Crystal	Symmetry	Case	Theory	Volume per atom [A^3/atom]	experimental value
cerium fluorosulfide	#129	+0.75% isotropic strain within the (001) plane	PET-OMat-S (machine-learned potential)	18.5	unstrained CeSF (P4/nmm): volume = 18.58 Å³/atom (diffraction)